When Ti3Nb2Mn5 in R3m is calculated with r2SCAN, the maximum magnetic moment on an individual atom is 3.69 μB, the magnetization is 0.00 T, the abs((N_↑ − N_↓)/(N_↑ + N_↓)) at E_F is 0.00 % and the energy of the lowest non-ferromagnetic order relative to the ferromagnetic state is -100.3 meV per magnetic atom.
When orthorhombic AlO5RhZr in Pca21, orthorhombic is calculated with r2SCAN, the mean atomic volume is 11.3 Å^3/atom.
When rhombohedral Cu2NiO6Si in R3, rhombohedral is calculated with r2SCAN+U, the E_form is -1.36 eV per atom.
We ran r2SCAN+rVV10 on triclinic O5RuW in P-1, triclinic and found that its maximum magnetic moment on an individual atom is 1.03 μB, its magnetization is 0.07 T and its abs((N_↑ − N_↓)/(N_↑ + N_↓)) at E_F is 30 %.
When tetragonal Bi5Ga3 in I4/mmm, tetragonal is calculated with r2SCAN+rVV10, the E_form is 0.14 eV per atom.
When rhombohedral Rh2Se3 in R-3, rhombohedral is calculated with HSE06, the computed electronic band gap is 0.00 eV.
We ran r2SCAN on orthorhombic BNiTa in Cmcm, orthorhombic and found that its mean atomic volume is 11.0 Å^3/atom.
We ran r2SCAN on tetragonal Hg5NiPd6 in P4/nmm, tetragonal and found that its computed electronic band gap is 0.00 eV.
We ran r2SCANh on orthorhombic LiO3Sc2 in Cmcm, orthorhombic and found that its E_form is -3.22 eV per atom.
When monoclinic Si5Sr3Tm2 in P21/m, monoclinic is calculated with r2SCAN, the ρ_calc is 5.03 g/cm3, the energy relative to competing phases is 40 meV per atom and the total density of states (TDOS) at E_F is 0.35 per eV per atom.
We ran r2SCAN+U on rhombohedral FeF3 in R-3c and found that its E_form is -2.64 eV per atom. In experiments on it, the formation enthalpy is -1045 kJ/mol (298 K).
When a (21-31)-oriented surface of hexagonal BaCoPd4 in P-6m2, hexagonal is calculated with PBEsol, the γ_surf is 1.35 J m⁻².
When monoclinic Ag2O3 in P21/m, monoclinic is calculated with the learned potential PET-MAD, at its own relaxed structure and not DFT's, the V_0 (MLIP-relaxed structure) is 12.57 Å^3/atom, the formation energy ΔE_f with structures relaxed and evaluated by a machine-learned interatomic potential is 0.027 eV per atom and the formation energy with respect to competing phases, with relaxations and energies from the same ML interatomic potential is 154 meV per atom. When Ag2O3 (Fdd2) is measured, the volume is 12.36 Å³/atom (diffraction) and the formation enthalpy is 33.9 kJ/mol (298 K).
When CrSi4O11 in P21 is calculated with r2SCAN+U+rVV10, the incompressibility is 36 GPa.
When a (0001)-oriented surface of trigonal Ir2Mn in P-3m1, trigonal is calculated with r2SCAN, the γ_surf is 1.85 J m⁻².
We ran r2SCAN on cubic Mn6RhSi in Fm-3m, cubic and found that its mean atomic volume is 13.4 Å^3/atom.
When Rh40Be19Si21 in P4/mmm is calculated with r2SCAN, the net spin moment is 0.00 μB per atom.
We ran r2SCAN+rVV10 on La2PNSe4 in P21/c and found that its net spin moment is 0.00 μB per atom.
When orthorhombic AgFeNiO5Sn in Pmn21, orthorhombic is calculated with r2SCAN+U, the ρ_calc is 6.37 g/cm3 and the energy relative to competing phases is 31 meV per atom.
We ran r2SCAN+rVV10 on orthorhombic CuLaSiTe4 in Pnn2, orthorhombic and found that its E_form is -0.71 eV per atom.
We ran r2SCAN+U on NiPdO3 in C2/m and found that its net spin moment is 0.00 μB per atom.
When tetragonal AlCoGa in P4mm, tetragonal is calculated with r2SCAN, the E_form is -0.27 eV per atom.
When orthorhombic CuNdO3 in Pbcm, orthorhombic is calculated with r2SCAN+U (remark: 4f moments left out), the net spin moment is 0.00 μB per atom.
We ran r2SCAN+rVV10 on rhombohedral GeSb2Se5 in R-3m, rhombohedral and found that its mean atomic volume is 25.1 Å^3/atom.